{"compound": "MnPS3", "space_group": "C2/m", "system": "+5.4% shear strain between [010] and [100]", "method": "r²SCAN", "computed energy band gap [eV]": 1.7, "measured": "unstrained MnPS3 (monoclinic, C2/m): band gap 3.0 eV"}
{"compound": "MgSnO2", "space_group": "P4mm", "method": "LDA+U", "remark": "doubtful", "hole effective mass (harmonic mean over directions) [m₀]": 1.694}
{"compound": "4H-ZnS", "space_group": "P63mc, no. 186", "method": "PBEsol+D3(BJ)", "computed lowest direct band-gap energy E_dir [eV]": 1.909, "measured": "band gap 3.85 eV (4H)"}
{"compound": "HfSi3O8", "space_group": "C2, no. 5", "system": "uniaxially strained by -0.8% along [001]", "method": "WC", "computed energy band gap [eV]": 5.6}
{"compound": "V2Mo4FeNi6", "space_group": "R-3m, no. 166", "method": "GGA-PBE", "lattice parameter a [angstrom]": 4.725, "unit-cell edge length c [angstrom]": 25.50}
{"compound": "Gd4NiGa6Si6", "space_group": "Im-3m, no. 229", "method": "PBE+U", "net magnetic moment μ [μB per atom]": 0.0}
{"compound": "SrMg2CO", "space_group": "P3m1", "system": "-1.6% biaxial strain in the (10-10) plane", "method": "GGA-PBEsol", "lowest ω_opt(Γ) (< 0 if imaginary) [cm⁻¹]": 131.4}
{"compound": "In4GaSb5", "space_group": "Cm, no. 8", "system": "(001) plane strained biaxially by +1.2%", "method": "GGA-PBE", "atomic volume [Å^3/atom]": 36}
{"compound": "PtNi3Al4", "space_group": "P4/mmm, no. 123", "system": "(100) plane strained biaxially by +2%", "method": "GGA-PBE", "atomic volume [Å^3/atom]": 13}
{"compound": "CoCuSn2", "space_group": "P-6m2, no. 187", "method": "GGA-PBEsol", "E_form [eV/atom]": -0.1}
{"compound": "Nb2W2As3P5", "space_group": "Cm, no. 8", "system": "uniaxially strained by -2% along [010]", "method": "GGA-PBEsol", "energy relative to the unstrained structure [meV per atom]": 5.069, "uniaxial tensile stress (negative in compression) [GPa]": -5.127}
{"compound": "CaMn3V4O12", "space_group": "Cm, no. 8", "method": "PBE+U", "computed band gap on the k-point mesh, which may exceed the true gap (0 if below 0.1 eV) [eV]": 0.29}
{"compound": "BaCu2SnSe4", "space_group": "Ama2, no. 40", "method": "GGA-PBE", "lattice parameter a [angstrom]": 11.22, "b-axis lattice constant [angstrom]": 11.43, "unit-cell edge length c [angstrom]": 6.849, "ρ [g cm⁻³]": 5.287, "mean nearest-neighbour (NN) spacing [angstrom]": 2.592, "shortest Se nearest-neighbour distance [angstrom]": 2.449, "measured": "a = 11.121, b = 11.237, c = 6.753 Å (298 K, diffraction, on the paper's own axes), density 5.555 g/cm³ (orthorhombic, X-ray density)"}
{"compound": "WC-type VN", "space_group": "P-6m2", "system": "+3% uniaxial strain along [1-100], other dimensions held", "method": "rSCAN", "near-Fermi-level density of states (DOS, window half-width ≈ 0.2 eV) [states/eV per atom]": 0.116}
{"compound": "In2AlP2As", "space_group": "Imm2", "system": "-1% uniaxial strain along [010]", "method": "GGA-PBEsol", "remark": "without LO-TO splitting", "highest Γ-point phonon frequency [cm⁻¹]": 422}
{"compound": "RbLi4La", "space_group": "P6/mmm, no. 191", "system": "uniaxially strained by -2% along [0001]", "method": "r2SCAN+rVV10", "near-Fermi-level density of states (DOS, window half-width ≈ 0.2 eV) [states/eV per atom]": 0.805, "energy relative to the unstrained structure [meV per atom]": 0.527, "uniaxial tensile stress (negative in compression) [GPa]": -0.248}
{"compound": "AuInCr4S8", "space_group": "F-43m", "method": "r²SCAN", "remark": "doubtful: it includes the strain energy of another functional's geometry", "E_form [eV/atom]": -0.9}
{"compound": "In2AsN", "space_group": "Cm, no. 8", "method": "GGA-PBE", "remark": "doubtful: it includes the strain energy of another functional's geometry", "E_form [eV/atom]": 0.0}
{"compound": "Al2PAs", "space_group": "F-43m", "method": "GGA-PBE", "computed energy band gap [eV]": 1.4}
{"compound": "AuGaSSe", "space_group": "Cm, no. 8", "method": "LDA", "remark": "doubtful: it includes the strain energy of another functional's geometry", "E_form [eV/atom]": -0.1}
{"compound": "B3P2As", "space_group": "P3m1", "method": "PBEsol+D3(BJ)", "atomic volume [Å^3/atom]": 12}
{"compound": "Mg4Cd3O7", "space_group": "R-3m, no. 166", "method": "SevenNet-l3i5 (machine-learned potential)", "elastic tensor component C44 [GPa]": 59.33, "isotropic Poisson ratio (VRH)": 0.307, "polycrystalline longitudinal elastic wave velocity vl [km s⁻¹]": 6.382, "shear sound speed (polycrystalline) [km s⁻¹]": 3.368, "elastic-constant Debye temperature TD [K]": 499.4}
{"compound": "YNbO4", "space_group": "P-4m2, no. 115", "system": "P = 12 GPa", "method": "HSE06@PBE", "computed lowest direct band-gap energy E_dir [eV]": 4.220, "measured": "YNbO4 (C2/c) at ambient pressure: band gap 4.1 eV (powder, absorption edge and luminescence excitation)"}
{"compound": "MnS", "space_group": "Cmc21", "system": "-1.5% uniaxial strain along [100]", "method": "GGA-PBE", "net magnetic moment μ [μB per atom]": 0.0}